{"formula": "CaMg₂Ni₂", "sg": "I4/mmm", "xc": "MACE-MPA-0 (machine-learned potential)", "bulk modulus B_0 [GPa]": 56}
{"formula": "In₂Ga₂SbAs₃", "sg": "P4mm", "xc": "HISS", "average volume per atom [Å^3/atom]": 22.3}
{"formula": "HfZrPd₃Ag", "sg": "Imm2", "xc": "HSEsol", "D(E) averaged from about 0.4 eV below to about 0.4 eV above E_F [states/eV per atom]": 0.311, "excess enthalpy over a mechanical mixture of P4mm Hf₂Pd₃Ag and P4mm Zr₂Pd₃Ag [meV atom⁻¹]": 0.133}
{"formula": "MgCdSn₂P₂As₂", "sg": "P1", "case": "uniaxially strained by -1.5% along [100]", "xc": "DFT-HSE06", "min. optical phonon freq. at Γ (imag. as negative) [cm^-1]": 62.69}
{"formula": "SnCl2", "sg": "C2/m", "measured": "SnCl2 (Pnma): volume 26.49 Å³/atom (diffraction)", "xc": "r²SCAN+rVV10", "average volume per atom [Å^3/atom]": 27.0}
{"formula": "ZrNi₂Si₂", "sg": "I4/mmm", "case": "using the TaNi₂Si₂ cell parameters", "xc": "DFT-PBEsol", "min. optical phonon freq. at Γ (imag. as negative) [cm^-1]": 191.8}
{"formula": "NiCoO₂", "sg": "R-3m", "case": "+3.6% equibiaxial strain in (0001)", "xc": "r²SCAN-L", "calculated VBM–CBM gap [eV]": 0.00}
{"formula": "Hf2Zr3Cu", "sg": "P4/mmm", "xc": "DFT-PBEsol", "D(E) averaged from about 0.2 eV below to about 0.2 eV above E_F [states/eV per atom]": 1.117, "shear modulus (VRH average) [GPa]": 43.84, "Young's modulus E in the Hill approximation [GPa]": 115.9, "second-order elastic constant C11 [GPa]": 171.9, "second-order elastic constant C12 [GPa]": 62.64, "second-order elastic constant C13 [GPa]": 90.88}